Calculated properties

[an independent-particle absorption spectrum (r2SCAN, shifted to G0W0's gap)] TlGa9(OH)10F20 (P-1, no. 2), gap: G0W0, wavelength: 589, thickness: 500: calculated absorption onset relative to the band gap = 0.13 eV, n(589 nm) = 1.53, birefringence at 589 nm = 0.043
[an independent-particle absorption spectrum (r2SCAN, shifted to HSE06's gap)] Li2Ba2Mg2Al2GeSiN8 (P-4, no. 81), gap: HSE06, wavelength: 589, thickness: 500: calculated absorption onset relative to the band gap = 0.34 eV, n(589 nm) = 2.22, birefringence at 589 nm = 0.041
[an independent-particle absorption spectrum (r2SCAN, shifted to HSE06's gap)] MgZn2O3 (Cmc21, no. 36), gap: HSE06, wavelength: 589, thickness: 500: calculated absorption onset relative to the band gap = 0.02 eV, n(589 nm) = 1.86, birefringence at 589 nm = 0.014
[an independent-particle absorption spectrum (r2SCAN, shifted to HSE06's gap)] alpha-lithium oxide, gap: HSE06, wavelength: 589, thickness: 500: calculated absorption onset relative to the band gap = 0.51 eV, n(589 nm) = 1.63, birefringence at 589 nm = 0.000 [observed: refractive index 1.644 (at 589 nm, handbook value)]
[an independent-particle absorption spectrum (r2SCAN, shifted to HSE06's gap)] LiBaAl3N4 (P42/m, no. 84), gap: HSE06, wavelength: 589, thickness: 500: calculated absorption onset relative to the band gap = 0.25 eV, n(589 nm) = 2.22, birefringence at 589 nm = 0.065
[an independent-particle absorption spectrum (r2SCAN+rVV10, shifted to HSE06's gap)] Se16O31 (P1, no. 1), gap: HSE06, wavelength: 589, thickness: 500: calculated absorption onset relative to the band gap = 0.01 eV, n(589 nm) = 1.95, birefringence at 589 nm = 0.289
[an independent-particle absorption spectrum (r2SCAN, shifted to HSE06's gap)] Si5C5H2 (P3m1), gap: HSE06, wavelength: 589, thickness: 500: calculated absorption onset relative to the band gap = 2.49 eV, n(589 nm) = 2.37, birefringence at 589 nm = 0.033
[an independent-particle absorption spectrum (r2SCAN, shifted to G0W0's gap)] Sr6Ti4IrNbV12O48 (P-1), gap: G0W0, wavelength: 589, thickness: 500: calculated absorption onset relative to the band gap = 0.03 eV, n(589 nm) = 2.22, birefringence at 589 nm = 0.111
[r2SCAN+U] Tl2Ba5Mn5(SO4)12 (P2), gap: own, wavelength: 589, thickness: 500: calculated absorption onset relative to the band gap = 1.23 eV, calculated EP at the smallest direct gap = 0.00 eV, n(589 nm) = 1.74, birefringence at 589 nm = 0.035
[r2SCAN meta-GGA] Bi12In19IrO48 (R-3), gap: own, wavelength: 589, thickness: 500: calculated absorption onset relative to the band gap = 0.06 eV, calculated EP at the smallest direct gap = 0.00 eV, n(589 nm) = 2.31, birefringence at 589 nm = 0.002
[an independent-particle absorption spectrum (r2SCAN, shifted to HSE06's gap)] Ba7SrPb6Ti2O24 (R32), gap: HSE06, wavelength: 589, thickness: 500: calculated absorption onset relative to the band gap = 0.37 eV, n(589 nm) = 2.52, birefringence at 589 nm = 0.016
[an independent-particle absorption spectrum (r2SCAN, shifted to HSE06's gap)] enargite-type copper thiophosphate, gap: HSE06, wavelength: 589, thickness: 500: calculated absorption onset relative to the band gap = 0.17 eV, n(589 nm) = 3.06, birefringence at 589 nm = 0.037
[an independent-particle absorption spectrum (r2SCAN+rVV10, shifted to HSE06's gap)] NaHoGe2Te4 (Pbam, no. 55), gap: HSE06, wavelength: 589, thickness: 500 (remark: 4f levels left out): calculated absorption onset relative to the band gap = 0.03 eV, n(589 nm) = 4.42, birefringence at 589 nm = 0.186
[an independent-particle absorption spectrum (r2SCAN, shifted to HSE06's gap)] CsKAgNbS4 (C2/c, no. 15), gap: HSE06, wavelength: 589, thickness: 500: calculated absorption onset relative to the band gap = 0.09 eV, n(589 nm) = 2.29, birefringence at 589 nm = 0.140
[an independent-particle absorption spectrum (r2SCAN+rVV10, shifted to HSE06's gap)] KZnP (P63/mmc, no. 194), gap: HSE06, wavelength: 589, thickness: 500: calculated absorption onset relative to the band gap = 0.05 eV, n(589 nm) = 2.97, birefringence at 589 nm = 0.935
[an independent-particle absorption spectrum (r2SCAN, shifted to HSE06's gap)] CsNd2CuSe4 (Cmcm, no. 63), gap: HSE06, wavelength: 589, thickness: 500 (remark: 4f levels left out): calculated absorption onset relative to the band gap = 1.17 eV, n(589 nm) = 2.72, birefringence at 589 nm = 0.214
[an independent-particle absorption spectrum (r2SCAN, shifted to HSE06's gap)] Ca3WO6 (R3), gap: HSE06, wavelength: 589, thickness: 500: calculated absorption onset relative to the band gap = 0.07 eV, n(589 nm) = 2.01, birefringence at 589 nm = 0.022
[an independent-particle absorption spectrum (r2SCAN, shifted to HSE06's gap)] Tl3Y5O12 (R-3), gap: HSE06, wavelength: 589, thickness: 500: calculated absorption onset relative to the band gap = 0.39 eV, n(589 nm) = 2.14, birefringence at 589 nm = 0.032
[r2SCAN meta-GGA] Sr24MnNbW6N32 (P1), gap: own, wavelength: 589, thickness: 500: calculated absorption onset relative to the band gap = 0.52 eV, calculated EP at the smallest direct gap = 0.00 eV, n(589 nm) = 2.48, birefringence at 589 nm = 0.102
[an independent-particle absorption spectrum (r2SCAN+rVV10, shifted to HSE06's gap)] lithium fluoride, gap: HSE06, wavelength: 589, thickness: 500: calculated absorption onset relative to the band gap = 0.00 eV, n(589 nm) = 1.39, birefringence at 589 nm = 0.000 [observed: refractive index 1.392 (single crystal, visible)]